DFT results

## zinc-blende tin carbide
r2SCAN0 results
calculated band gap: 2.5 eV

## GdCuAl (P63mc), on the lattice of GdCuSn
PBEsol results
calculated band gap: 0.0 eV

## tungsten (Im3̄m, cubic), -0.5% equibiaxial strain in (110)
PBEsol results
calculated band gap: 0.0 eV
experimental value: unstrained W (Im-3m): band gap = 0 eV (a metal, no gap)

## SrCaCu2Sb2 (P-3m1)
PBE+D4 results
calculated band gap: 0.0 eV

## TlCl (Pm-3m)
LDA results
calculated band gap: 1.6 eV
experimental value: band gap = 3.2 eV (cubic)

## β-Nb2N (P-31m), -2.4% biaxial strain in the (0001) plane
WC results
calculated band gap: 0.0 eV
experimental value: unstrained Nb2N (phase not stated): band gap = 0 eV (a metal, no gap)

## Ta₅TiC₃Si₃ (Cm, monoclinic)
r²SCAN results
calculated band gap: 0.0 eV

## Sn₄O₇Te (Pmm2, orthorhombic)
HSEsol results
calculated band gap: 0.0 eV

## AuBiH₄ (Cmmm, orthorhombic), at p = 4 GPa
LDA results
calculated band gap: 0.0 eV

## Sc₂Ge₂Se₂S₃ (P3m1, trigonal), +0.5% equibiaxial strain in (0001)
PBEsol0 results
calculated band gap: 1.9 eV

## LaTiO3 (R-3c)
SCAN results
calculated band gap: 0.0 eV
experimental value: LaTiO3 (Pnma): band gap = 0.1 eV (300 K, optical conductivity)

## Hf₂Ta₃C₅ (R3̄m, rhombohedral), -2% equibiaxial strain in (0001)
PBEsol results
calculated band gap: 0.0 eV